Calculated properties

trigonal HgO (space group P3221); rev-vdW-DF2 (remark: doubtful: two programs disagree under rev-vdW-DF2); average volume per atom: 16.6 Å³/atom [experiment: HgO (Imm2): volume = 16.13 Å³/atom (diffraction)]